Volume: theory against experiment

La3Sn7 (Cmmm): calculated: DFT-LDA 26.72 Å³/atom; DFT (PBE) 28.83 Å³/atom; DFT (PBEsol) 27.4 Å³/atom; r2SCAN meta-GGA 28.86 Å³/atom; PET-MAD-S 1.6 (machine-learned potential) 28.39 Å³/atom | lab: 28.15 Å³/atom (293 K, diffraction)
K4SiO4 (P21/c): calculated: r2SCAN meta-GGA 17.47 Å³/atom; r2SCAN+rVV10 17.05 Å³/atom | lab: 17.59 Å³/atom (diffraction)
RbCeS2 (R-3m): calculated: BEEF-vdW 30.62 Å³/atom; HSE06 hybrid DFT 30.07 Å³/atom; DFT (PBEsol) 28.37 Å³/atom; optB86b-vdW 29.1 Å³/atom; r2SCAN meta-GGA 30.15 Å³/atom | lab: 29.77 Å³/atom (293 K, diffraction)
EuTl3 (Pm-3m): calculated: DFT (PBEsol) 26.94 Å³/atom; DFT (PBE) 29.53 Å³/atom; MACE-MPA-0 (machine-learned potential) 29.99 Å³/atom; r2SCAN meta-GGA 28.54 Å³/atom | lab: 26.26 Å³/atom (diffraction)
RbScO2 (P63/mmc): calculated: DFT (PBEsol) 14.4 Å³/atom; HSE06 hybrid DFT 14.61 Å³/atom; r2SCAN+rVV10 14.45 Å³/atom; r2SCAN meta-GGA 14.62 Å³/atom; DFT (PBE) 14.97 Å³/atom | lab: 14.63 Å³/atom (diffraction)
C12H10Cl2N2O4Pd (P-1): calculated: r2SCAN+rVV10 10.58 Å³/atom | lab: 11.43 Å³/atom (295 K, diffraction)
Rh2MoO6 (P42/mnm): calculated: r2SCANh 10.61 Å³/atom; HSE06 hybrid DFT 10.57 Å³/atom; r2SCAN meta-GGA 10.71 Å³/atom; DFT (PBE) 10.95 Å³/atom; DFT (PBEsol) 10.57 Å³/atom | lab: 10.68 Å³/atom (diffraction)
C5H4BrClCuN (P21/c): calculated: r2SCAN+rVV10 12.77 Å³/atom | lab: 13.63 Å³/atom (298 K, diffraction)
C8H14O4 (P1): calculated: rVV10 8.089 Å³/atom; r2SCAN+rVV10 7.94 Å³/atom; PET-OMAD-S+D3(BJ) (machine-learned potential) 7.82 Å³/atom | lab: 8.53 Å³/atom (296 K, diffraction)
BiCoO(PO4) (P21/c): calculated: r2SCAN+U 12.84 Å³/atom | lab: 12.71 Å³/atom (293 K, diffraction); 12.66 Å³/atom (diffraction)
EuSnF7 (P21): calculated: r2SCAN meta-GGA 15.55 Å³/atom; DFT (PBEsol) 15.72 Å³/atom; SevenNet-l3i5 (machine-learned potential) 16.34 Å³/atom | lab: 15.08 Å³/atom (293 K, diffraction)
Lu3(SeO3)4F (P63): calculated: r2SCAN meta-GGA 15.02 Å³/atom | lab: 14.94 Å³/atom (273 K, diffraction)